{"compound": "In₂OY₆", "space_group": "Fm3̄m, No. 225", "method": "vdW-DF2", "density of states N(E) averaged over approximately E_F ± 0.2 eV [states/eV per atom]": 1.055}
{"compound": "Al₂Ga₄N₄PSb", "space_group": "Cm, No. 8", "system": "(100) biaxial strain, ε = +1.5%", "method": "PET-OMat-S (machine-learned potential)", "V/N [Å^3/atom]": 15}
{"compound": "Cs2LiSb", "space_group": "F-43m", "method": "MACE-MPA-0 (machine-learned potential)", "wavenumber of the lowest-lying optical phonon at the Brillouin zone centre (negative if imaginary) [cm-1]": 53.14}
{"compound": "F₆FeNb", "space_group": "Fm3̄m, No. 225", "system": "under biaxial strain of +1% in the (001) plane, other dimensions fixed", "method": "PET-OMat-S (machine-learned potential)", "wavenumber of the lowest-lying optical phonon at the Brillouin zone centre (negative if imaginary) [cm-1]": 23.49}
{"compound": "Ag2HgSiS2Se2", "space_group": "Fmm2", "method": "r2SCAN", "density [g/cm3]": 5.734, "nearest-neighbor distance averaged over all atoms [Å]": 2.335, "lattice constant a [Å]": 8.011, "cell length b [Å]": 8.199, "c lattice constant [Å]": 11.76, "mean bond length between the Si site and its 4 nearest neighbours [Å]": 2.215}
{"compound": "NbNi₆Sn", "space_group": "P4/mmm, No. 123", "method": "HSE06", "density of states N(E) averaged over approximately E_F ± 0.2 eV [states/eV per atom]": 0.435, "arithmetic mean of the Voigt and Reuss shear moduli [GPa]": 88.26, "Young's modulus (Voigt–Reuss–Hill average) [GPa]": 230.9, "elastic constant C11 [GPa]": 299.6, "elastic constant C12 [GPa]": 150.9, "elastic constant C13 [GPa]": 155.6}
{"compound": "AgInMnZn", "space_group": "P4mm, No. 99", "system": "-2.25% [110] uniaxial strain, lateral dimensions fixed", "method": "PBEsol", "remark": "doubtful: it relaxed to a cell whose proportions differ from the given one's by over 8%; without LO-TO splitting", "maximum zone-center phonon frequency (no LO-TO splitting) [cm-1]": 229}
{"compound": "Ag₂Se₄SiSr", "space_group": "I4̄2m, No. 121", "method": "SevenNet-0 (machine-learned potential)", "V/N [Å^3/atom]": 26}
{"compound": "CoHfNiZr", "space_group": "Amm2, No. 38", "system": "(001) biaxial strain, ε = -2%", "method": "PBEsol", "V/N [Å^3/atom]": 15}
{"compound": "BaO₃Sb", "space_group": "R3, No. 146", "method": "RS-DDH", "calculated minimum direct band gap [eV]": 4.330, "experiment": "BaO3Sb (breathing-distorted cubic perovskite, Fm-3m): smallest direct gap = 2.54 eV (powder, 300 K, diffuse reflectance spectroscopy)"}
{"compound": "Mn2OsSi", "space_group": "Pmmm", "method": "optB86b-vdW", "remark": "doubtful: it includes the strain energy of another functional's geometry", "E_f [eV/atom]": -0.2}
{"compound": "Zn5S2Se3", "space_group": "R-3m", "method": "HISS", "V/N [Å^3/atom]": 18}
{"compound": "NiAs-type aluminum arsenide", "space_group": "P6₃/mmc, No. 194", "system": "(0001) biaxial strain, ε = +2.4%", "method": "GFN1-xTB (tight binding)", "remark": "doubtful: it relaxed to a cell whose proportions differ from the given one's by over 8%", "wavenumber of the lowest-lying optical phonon at the Brillouin zone centre (negative if imaginary) [cm-1]": 115.9}
{"compound": "Ba2Y2AgAuSe2Te4", "space_group": "Amm2", "method": "DD-r²SCANH+SOC", "calculated minimum direct band gap [eV]": 1.995}
{"compound": "F₂LiMn₃S₄", "space_group": "P3̄m1, No. 164", "system": "+2% [112̄0] uniaxial strain, lateral dimensions fixed", "method": "rVV10", "net spin moment [Bohr magnetons per atom]": 1.2}
{"compound": "Al₂ScSi₂", "space_group": "P3̄m1, No. 164", "method": "r2SCAN", "density of states N(E) averaged over approximately E_F ± 0.2 eV [states/eV per atom]": 0.343}
{"compound": "K₂PtTe₂", "space_group": "Cmc2₁, No. 36", "method": "HSE06", "calculated minimum direct band gap [eV]": 2.244}
{"compound": "AgCd₂Nb", "space_group": "P4/mmm, No. 123", "method": "r²SCAN+SOC", "E_f [eV/atom]": 0.0}
{"compound": "Ni₅Sn", "space_group": "Cmmm, No. 65", "method": "HSE06", "net spin moment [Bohr magnetons per atom]": 0.6}
{"compound": "CaCu2SiO4", "space_group": "I-42m", "method": "PBEsol", "wavenumber of the lowest-lying optical phonon at the Brillouin zone centre (negative if imaginary) [cm-1]": -42.94}
{"compound": "Ge4SSeTe2", "space_group": "R3m", "system": "at 6 GPa", "method": "r2SCAN", "V/N [Å^3/atom]": 22}
{"compound": "AuNaPbSe₂", "space_group": "P2/c, No. 13", "method": "AM05", "remark": "doubtful: it includes the strain energy of another functional's geometry", "E_f [eV/atom]": -0.5}
{"compound": "Zr2PtAl3", "space_group": "Cmmm", "method": "TM", "calculated energy band gap [eV]": 0.0}
{"compound": "Au₄Si", "space_group": "I4̄2m, No. 121", "system": "under uniaxial strain of -3% in the [110] direction", "method": "PET-OMat-S (machine-learned potential)", "V/N [Å^3/atom]": 18}
{"compound": "magnesium thiogallate (MgGa₂S₄)", "space_group": "Cmcm, No. 63", "method": "r2SCAN", "V/N [Å^3/atom]": 18, "experiment": "MgGa2S4 (C2/c): volume = 20.81 Å³/atom (diffraction)"}
{"compound": "FePdCu2", "space_group": "P4mm", "method": "PBEsol", "V/N [Å^3/atom]": 12}
{"compound": "Ni₂Ta", "space_group": "Fd3̄m, No. 227", "method": "LDA", "E_f [eV/atom]": -0.3}
{"compound": "AuPdV₃", "space_group": "Fmm2, No. 42", "method": "r2SCAN", "density of states N(E) averaged over approximately E_F ± 0.4 eV [states/eV per atom]": 0.817, "maximum zone-centre phonon frequency ω_max of the modelled cell [cm-1]": 321.4}
{"compound": "MgZn₈", "space_group": "I4/mmm, No. 139", "method": "PBEsol", "density of states N(E) averaged over approximately E_F ± 0.2 eV [states/eV per atom]": 0.280}
{"compound": "Pb₅Se₆Zn", "space_group": "C2/m, No. 12", "method": "PBEsol", "remark": "doubtful", "relative permittivity ε_r (electronic contribution, averaged over directions)": 20.33, "mean long-wavelength refractive index": 4.509}
{"compound": "CuNiSb₂", "space_group": "P3̄m1, No. 164", "system": "(112̄0) biaxial strain, ε = +2%", "method": "HSE06", "calculated energy band gap [eV]": 0.0}
{"compound": "Pd₇Ti", "space_group": "Fm3̄m, No. 225", "system": "(001) biaxial strain, ε = -1.5%", "method": "PBEsol", "remark": "without LO-TO splitting", "maximum zone-center phonon frequency (no LO-TO splitting) [cm-1]": 249}